With r2SCAN+rVV10, we obtain for KAsBr4 (Pnna) a heat of formation of -1.0 eV atom⁻¹.

Calculations on MgKHF2 (Pmma, no. 51) with r2SCAN+rVV10 yield a mean atomic volume of 12 Å3/atom.

With r2SCAN, we obtain for Zn4NaAsTe3 (P6_3mc, no. 186) an electronic part of the relative permittivity at the r²SCAN level of 8.36.

With PBEsol, we obtain for Li2CaGeO4 (I-42m) a mean atomic volume of 11 Å3/atom. As measured, Li2CaGeO4 (I-42m) has a volume of 10.89 Å³/atom (diffraction).